Calculated properties

Experiment gives ZrSe3 (P21/m) a volume of 23.74 Å³/atom (diffraction). Calculations on zirconium triselenide [P21/m, monoclinic] with PBE+D3 yield an atomic volume of 23 Å^3/atom. With BLYP, we obtain for ZrSeS [P3m1] (remark: it relaxed far from the starting structure) an atomic volume of 47 Å^3/atom. With RPBE, we obtain for LiCrGe2O6 [P21/c] a magnetization M of 0.3 μB/atom. Measurements on Ba2SiO4 (Pnma) find a formation enthalpy of -2284.9 kJ/mol (298 K). With revTPSS, we obtain for orthorhombic dibarium silicate [Pnma, orthorhombic] a ΔHf of -3.1 eV atom⁻¹. As measured, PbCrO4 (P21/c) has a band gap of 2.3 eV. With HSE06 with spin-orbit coupling, we obtain for PbCrO4 [P21/c] (on the r2SCAN structure) a calculated band gap Eg of 2.8 eV. When Na2Ti6O13 (C2/m) is measured, the band gap is 3.5 eV (powder). With TASK, we obtain for disodium hexatitanate [C2/m, monoclinic] (on the r2SCAN structure) a calculated smallest direct band-gap energy Eg,dir of 3.88 eV. Measurements on BiB3O6 (C2) find a = 7.12, b = 4.995, c = 6.508 Å (four-circle X-ray diffraction, on the paper's own axes). Calculations on α-BIBO with revPBE+D3 yield a cell length a of 7.262 angstrom, a lattice constant b of 4.881 angstrom, a c of 6.536 angstrom and a lattice parameter β of 104.88 °. Experimentally, MnPS3 (C2/m) has a band gap of 3.0 eV. Calculations on manganese thiophosphate [C2/m, monoclinic] (on the r2SCAN+rVV10 structure) with mBJ yield a calculated band gap Eg of 2.0 eV. Measurements on As2Te3 (C2/m) find a formation enthalpy of -37.656 kJ/mol (298.15 K). Calculations on alpha-diarsenic tritelluride [C2/m, monoclinic] with OFR2 yield a ΔHf of 0.0 eV atom⁻¹. Experimentally, CuTm2BaO5 (Pnma) has a volume of 13.39 Å³/atom (diffraction). With DFT (PBEsol), we obtain for green phase CuTm2BaO5 an atomic volume of 13 Å^3/atom. Experimentally, Cu2ZnGeSe4 (I-4) has a band gap of 1.38 eV (powder, diffuse reflectance). Calculations on CZGeSe [I-4, tetragonal] (on the r2SCAN structure) with LC-ωPBE yield a calculated band gap Eg of 5.5 eV. Experimentally, InAs (F-43m) has a shear modulus of 28 GPa, a Young's modulus of 74 GPa, a Poisson's ratio of 0.3, a C11 of 83.3 GPa and a C12 of 45.3 GPa. With optB86b-vdW, we obtain for zinc-blende InAs [F-43m] an isotropic modulus of rigidity of 25.1 GPa, an aggregate Young's modulus of 64.9 GPa, a Poisson's ratio of a randomly oriented polycrystal of 0.293, an elastic constant C11 of 73.8 GPa, an elastic constant C12 of 41.5 GPa and an elastic constant C13 of 41.5 GPa. As measured, Ir2Y (Fd-3m) has a = 7.524 Å (C15 Cu2Mg type). With vdW-DF2, we obtain for cubic Laves phase Ir2Y a cell length a of 7.771 angstrom. When Mg2Pb (Fm-3m) is measured, the formation enthalpy is -12.6 kcal/mol. With DFT (PBE), we obtain for Mg2Pb [Fm-3m] a ΔHf of -0.1 eV atom⁻¹. In the lab, BaMoO4 (I41/a) shows an optical gap of 4.47 eV (scheelite, powder, ball-milled 30 min at 850 rpm, crystallite size 27 nm, UV-Vis absorption). With r2SCANh, we obtain for tetragonal barium molybdate(VI) a calculated band gap Eg of 5.4 eV. Experiment gives Gd (P63/mmc) a shear modulus of 22.77 GPa, a Young's modulus of 55 GPa, a Poisson's ratio of 0.259 (α, 298 K), a C11 of 67.8 GPa (hexagonal, single crystal, 298 K), a C12 of 25.6 GPa (single crystal) and a C13 of 21.3 GPa (α, hcp, single crystal, 298 K, adiabatic). With r2SCANh, we obtain for hcp Gd [P63/mmc] an isotropic modulus of rigidity of 28.2 GPa, an aggregate Young's modulus of 68.1 GPa, a Poisson's ratio of a randomly oriented polycrystal of 0.210, an elastic constant C11 of 80.8 GPa, an elastic constant C12 of 25.7 GPa and an elastic constant C13 of 13.4 GPa.